1. LaFeO3 (lanthanum ferrite) in Pm-3m: DFT (PBE) net moment 0.59 μB/atom; vs observed: LaFeO3 (orthorhombic perovskite, Pnma): saturation moment per atom 0.0088 μB (single crystal, in a saturating field, weak ferromagnetic moment of canted antiferromagnet)
2. β-NaFeO2-type zinc germanium nitride: vdW-DF-cx computed band gap 1.74 eV; vs observed: band gap 3.4 eV (beta-NaFeO2-type orthorhombic, powder, UV-vis diffuse reflectance)